Within PBEsol, β-trisilicon tetranitride (at 5 GPa) is found to have a change in volume of -1.967 %.
Within PBE, Sb (Pm-3m) is found to have a density of states within about 0.2 eV of the Fermi level of 0.502 states/eV per atom and a mean Fermi velocity of 15.60 10⁵ m/s.
Within PBEsol, monoclinic CsBa (C2/m, no. 12) (uniaxially strained by -0.5% along [010]) is found to have a density of states within about 0.2 eV of the Fermi level of 1.452 states/eV per atom, an energy relative to the unstrained cell of 0.046 meV/atom and a uniaxial stress, positive in tension of -0.023 GPa.
trigonal AgLiClBr (P3m1, no. 156) (+3% (10-10) biaxial strain, out-of-plane dimension fixed) was studied in HSE06@PBE, where its theoretical band gap equals 3.3 eV.
orthorhombic NbW3S8 (Pmm2, no. 25) (ε_biax = +0.5% in the (010) plane) was studied in GFN1-xTB (tight binding), where its theoretical band gap equals 0.0 eV.
orthorhombic Zr3HfO8 (Amm2, no. 38) (ε_biax = -1.5% in the (001) plane) was studied in PBEsol, where its theoretical smallest direct gap equals 4.275 eV.
Within r2SCAN, tetragonal W2TeO9 (P4/mmm, no. 123) is found to have a formation energy of -1.8 eV per atom.
hexagonal InGaO2 (P-6m2, no. 187) was studied in PBE+D3(BJ) (remark: doubtful), where its density of states within about 0.2 eV of the Fermi level equals 0.092 states/eV per atom.
cubic RuSi2 (Fm-3m, no. 225) was studied in WC, where its volume equals 15 Å³ per atom.
orthorhombic LiAlO2 (lithium metaaluminate) (Cmmm, no. 65) (lattice parameters set to LiGaO2 values) was studied in HSE06@PBE, where its theoretical band gap equals 5.4 eV.
Within PET-MAD-S 1.6 (machine-learned potential), MgRu6As2P2 (Amm2) is found to have a bulk modulus of 200 GPa.
Within PBEsol, hexagonal SnGe (P63mc, no. 186) is found to have a density of 5.584 g/cm³, a mean distance to the nearest neighbour of 2.640 Å, a lattice constant a of 4.307 Å, a lattice constant c of 7.082 Å and a shortest distance from Sn to another atom of 2.640 Å.
rhombohedral MnBi2Se2Te2 (R3m, no. 160) (ε_biax = -1% in the (0001) plane) was studied in rev-vdW-DF2, where its lattice constant a equals 4.153 Å, its lattice constant c equals 40.00 Å, its density equals 7.388 g/cm³, its mean distance to the nearest neighbour equals 2.877 Å, its shortest distance from Te to its first shell of neighbours equals 2.904 Å and its longest distance from Te to its first shell of neighbours equals 3.243 Å.
Within PBE+U, monoclinic NaLiV2O6 (C2/c, no. 15) is found to have a volume of 14 Å³ per atom. When it is measured, the volume is 13.27 Å³/atom (diffraction).
tetragonal Ni (nickel) (I4/mmm, no. 139) was studied in PBEsol, where its density of states within about 0.2 eV of the Fermi level equals 1.412 states/eV per atom, its mean Fermi velocity equals 3.161 10⁵ m/s, its spin polarisation near the Fermi level equals -68.09 % and its largest spin moment on one atom equals 0.595 μB. Measurements on Ni (Fm-3m) find an ordered moment of 0.6 μB (for Ni, reduced to saturation at 0 K).
Within PET-OMAD-S (machine-learned potential), orthorhombic InB5P6 (Amm2, no. 38) (remark: doubtful: it includes the strain energy of another functional's geometry) is found to have a formation energy of 0.3 eV per atom.
Within PBE, trigonal SnC2Si9 (P3, no. 143) (ε_biax = +2% in the (0001) plane) is found to have a mean electron effective mass of 0.31 electron masses.
rhombohedral ZnTiBr6 (R-3, no. 148) was studied in PBEsol, where its formation energy equals -1.1 eV per atom.
CdCoF4 (Cmmm) (+3% shear strain between [001] and [100]) was studied in PBEsol+U, where its net magnetic moment equals 0.5 μB per atom.
rhombohedral Mg2BVO6 (R3, no. 146) (uniaxially strained by -4.5% along [11-20]) was studied in PBEsol (remark: doubtful), where its hole mass (harmonic mean over directions) equals 2.025 m_e.
Within GFN1-xTB (tight binding), hexagonal NbSSe (P-6m2, no. 187) (ε_biax = -0.75% in the (0001) plane) is found to have a theoretical band gap of 0.0 eV.
Within MACE-MPA-0 (machine-learned potential), Ba4HfSnNb2O12 (P4/mmm) is found to have a formation energy of -2.9 eV per atom.
Cd2ZnSeTe2 (P3m1) was studied in PBE, where its elastic constant C13 equals 26.05 GPa, its elastic constant C33 equals 74.49 GPa, its elastic constant C44 equals 13.99 GPa, its Poisson's ratio (Hill average) equals 0.323, its longitudinal speed of sound in a polycrystal equals 3.386 km/s and its transverse speed of sound in a polycrystal equals 1.732 km/s.
hexagonal close-packed rhenium (at 10 GPa) was studied in r2SCAN, where its density of states within about 0.2 eV of the Fermi level equals 0.780 states/eV per atom, its mean Fermi velocity equals 5.901 10⁵ m/s and its melting point equals 3344 K. Measurements on Re (P63/mmc) at ambient pressure find a melting point of 3180 °C (approximate).
Within PBE, tetragonal GaAlP2 (P-4m2, no. 115) is found to have a volume of 21 Å³ per atom.
Within PBE+U, tetragonal NaMnRuO4 (P4322, no. 95) is found to have a volume of 12 Å³ per atom.
Within r2SCAN, tetragonal MgB2H8 (P42nm, no. 102) is found to have a volume of 8 Å³ per atom.
Pb4Sn2Nb2O13 (Imm2) was studied in HSE06@PBE, where its theoretical band gap equals 2.5 eV.
monoclinic Mo4Se3Te5 (Pm, no. 6) (at 8 GPa) was studied in r2SCAN+D3(BJ), where its lattice constant a equals 6.047 Å, its lattice constant b equals 3.341 Å, its lattice constant c equals 12.54 Å, its density equals 8.268 g/cm³, its mean distance to the nearest neighbour equals 2.607 Å and its shortest distance from Se to its first shell of neighbours equals 2.500 Å.
WS2 (P63/mmc) (-2.4% biaxial strain in the (0001) plane) was studied in PBE+D3(BJ), where its lattice constant a equals 3.078 Å, its lattice constant c equals 12.23 Å, its density equals 8.208 g/cm³, its mean distance to the nearest neighbour equals 2.393 Å, its shortest distance from S to its first shell of neighbours equals 2.393 Å and its longest distance from S to its first shell of neighbours equals 2.393 Å. When unstrained WS2 (molybdenite, P63/mmc) is measured, a = 3.145, c = 12.25 Å. When unstrained WS2 (tungstenite, hexagonal, P63/mmc) is measured, the density is 7.5 g/cm³ (283 K).
rhombohedral YInN2 (R-3m, no. 166) was studied in PBE (remark: without LO-TO splitting), where its highest zone-center phonon frequency equals 528 cm⁻¹.
Within HSEsol, Zr3Si3N8 (P-6) is found to have a theoretical band gap of 3.2 eV.